In2PAs in R3m by PET-OMAD-S (machine-learned potential) -> volume 27 A^3/atom
ZnCdO2 in R3m by DFT (PBEsol) -> volume 14 A^3/atom
Sn8PtPd in C222 by DFT (PBEsol) -> volume 24 A^3/atom
Ga3InSb4 in P-43m by revTPSS -> volume 30 A^3/atom
NiPtGeSi in P21/m by MACE-MPA-0 (machine-learned potential) -> volume 15 A^3/atom
zinc germanium nitride in P21/c by r2SCAN meta-GGA -> volume 12 A^3/atom [experiment: ZnGeN2 (Pna21): volume 11.40 Å³/atom (diffraction)]
Ta2AsP in Imm2 by r2SCAN meta-GGA -> volume 17 A^3/atom
Zr6C5N in P-31m by DFT (PBEsol) -> volume 13 A^3/atom